First-principles data

At the PBEsol level, tetragonal Pt₃V₂Zn (space group P4/mmm, #123) shows a theoretical bandgap energy of 0.00 eV.

According to PBEsol, hexagonal Al₃IrNb₂ (space group P6₃/mmc, #194) has a theoretical bandgap energy of 0.00 eV.

According to r2SCAN, tetragonal AgCuHgSe₄Si (space group I4̄, #82) has a theoretical bandgap energy of 0.17 eV.

At the optB86b-vdW level, orthorhombic ordered Mg₀.₅Zn₀.₅S₀.₇₅Te₀.₂₅ (space group Amm2, #38) ([010] axis strained uniaxially by -3.6%) shows a theoretical bandgap energy of 1.08 eV.

At the TM level, tetragonal Ir₂TaZr₅ (space group P4̄m2, #115) (fixed Ti₅TaIr₂ cell) shows a theoretical bandgap energy of 0.00 eV.

According to HSE06, monoclinic Br₆CsLi₄Rb (space group C2/m, #12) has a theoretical bandgap energy of 5.43 eV.

At the r²SCAN+SOC level, SrAu2MgSn (space group I-4m2) shows a theoretical bandgap energy of 0.00 eV.

According to r2SCAN, trigonal Ba₃GeO₉Sn₂ (space group P3̄m1, #164) has a theoretical bandgap energy of 1.03 eV.

According to rev-vdW-DF2, ScBa2TaO6 (space group Amm2) (on the lattice of ScPb2TaO6) has a theoretical bandgap energy of 1.66 eV. As measured, unstrained ScBa2TaO6 (Fm-3m) has a band gap of 4.66 eV (powder, diffuse reflectance).

At the HSE06+D3 level, orthorhombic C₂N₂ (ethanedinitrile) (space group Pbca, #61) (under 2 GPa) shows a theoretical bandgap energy of 5.77 eV.

At the r2SCAN level, tetragonal Li₂O (lithia) (space group P4₂/mnm, #136) ([100] axis strained uniaxially by +1.5%) (remark: doubtful: the cell isn't fully relaxed) shows a theoretical bandgap energy of 4.34 eV. Measurements on unstrained Li2O (Fm-3m) find a band gap of 8.0 eV (single crystal).

According to HSEsol, tetragonal ordered Mg₀.₅Cd₀.₅PtIn (space group P4̄m2, #115) (biaxially strained by +2% in the (001) plane, cell otherwise fixed) has a theoretical bandgap energy of 0.00 eV.

According to LDA, monoclinic Co₂NiP₆Si₃ (space group C2, #5) (biaxial ε_∥ = +2.4%, (010) plane) has a theoretical bandgap energy of 0.00 eV.

At the SOGGA11 level, orthorhombic ordered Sn₀.₄Ge₀.₆ (space group Imm2, #44) shows a theoretical bandgap energy of 0.00 eV.

According to HSE06, RbScTe2 (space group R-3m) (+0.5% uniaxial strain along [1-100]) has a theoretical bandgap energy of 1.64 eV.

At the MS1 level, Au3NbSe3Te (space group R3m) shows a theoretical bandgap energy of 0.68 eV.

According to HSE06, tetragonal ordered Hf₀.₅Ti₀.₅Li (space group P4mm, #99) has a theoretical bandgap energy of 0.00 eV.

At the DD-r²SCANH+SOC level, monoclinic Ag₂S₄SiZn (space group Pc, #7) (biaxially strained by +3% in the (010) plane, cell otherwise fixed) shows a theoretical bandgap energy of 3.19 eV. Experimentally, unstrained Ag2S4SiZn (monoclinic, Pc) has a band gap of 3.28 eV (direct).

According to r²SCAN+D3(BJ), Rh2CdHg3 (space group Cmmm) has a theoretical bandgap energy of 0.00 eV.

According to TASK, tetragonal NbO₂ (niobium(IV) oxide) (space group P4₂/mnm, #136) (fixed TiO₂ cell) has a theoretical bandgap energy of 0.00 eV. In the lab, unstrained NbO2 (I41/a) shows a band gap of 0.88 eV.

At the r2SCAN level, Ag2PbSe2O8 (space group R-3m) shows a theoretical bandgap energy of 2.57 eV.

At the LDA level, monoclinic ordered Hg₀.₅Zn₀.₅Se (space group Cm, #8) (under 4 GPa) shows a theoretical bandgap energy of 0.00 eV.

According to HISS, wurtzite gallium(III) nitride (space group P6₃mc, #186) ([11̄00], [112̄0] shear strain component = +2.25%) has a theoretical bandgap energy of 4.16 eV. When unstrained GaN (wurtzite, P63mc) is measured, the band gap is 3.4 eV (at Γ).

At the HSE06 level, tetragonal HfRuSi₂Ti (space group I4̄m2, #119) (fixed HfRuNiSi₂ cell) shows a theoretical bandgap energy of 0.00 eV.